First-principles data

Zn(OH)₂·3H₂O (Cc, #9) / r²SCAN+rVV10 / formation enthalpy: -1.1 eV/atom
ordered Rb₀.₂Li₀.₈Cl (I4̄, #82) / HSE06 / formation enthalpy: -1.9 eV/atom
RbSbAs (C2/m, #12), spin-paired calculation / r²SCAN+rVV10 / mean atomic volume: 35 Å3/atom
ZrScSi₂ (P2₁/m, #11) / r2SCAN / formation enthalpy: -0.9 eV/atom
MnV2O6 (C2) / r2SCAN / mean atomic volume: 23 Å3/atom; vs measured: MnV2O6 (C2/m): volume 11.39 Å³/atom (diffraction)
ordered KMg₀.₅Hg₀.₅Cl₃ (Fm3̄m, #225) / r²SCAN+rVV10 / formation enthalpy: -1.8 eV/atom
FePO4·H2O (C2/c) / r²SCAN+U+rVV10 / calculated band gap E_g: 2.4 eV
RhCaSrH₅ (Imm2, #44) / r2SCAN / ε_elec from r2SCAN: 6.47
CsTl3F4 (Cm) / r2SCAN / formation enthalpy: -2.1 eV/atom
CuLiO₂ (R3̄m, #166) / r2SCAN / ferromagnetic stabilization energy relative to the lowest competing magnetic order: -12 meV per magnetic atom
SnGeTe2 (R-3m) / r²SCAN+rVV10 / calculated density: 6.41 g/cm³ / energy of cohesion: 3.27 eV/atom
hexagonal lanthanum oxide (P3̄m1, #164) / r2SCAN / calculated band gap E_g: 4.2 eV; vs measured: band gap 6.0 eV (approximate)
BiLi₃F₆ (P1̄, #2), gap: HSE06, wavelength: 589, thickness: 500 / r²SCAN with independent particles and HSE06's gap, at 589 nm / sub-direct-gap refractive index n(589 nm): 1.64 / Δn at 589 nm (for hν < direct E_g): 0.027
dicalcium ferrite (Ca₂Fe₂O₅) (C2/c, #15) / r²SCAN+U / maximum local magnetic moment: 3.74 μB / magnetisation μ_0M: 0.00 T / ferromagnetic stabilization energy relative to the lowest competing magnetic order: -295.9 meV per magnetic atom; vs measured: Ca2Fe2O5 (Pnma): ordered moment 4.5 μB (for Fe, 4.2 K)
sodium lanthanum oxide (NaLaO₂) (Pnma, #62) / r2SCAN / mean atomic volume: 16 Å3/atom
VK₃O₃S (P2₁/m, #11) / PBE / calculated density: 1.98 g/cm³ / ΔE vs. competing phases: 59 meV/atom / energy of cohesion: 4.48 eV/atom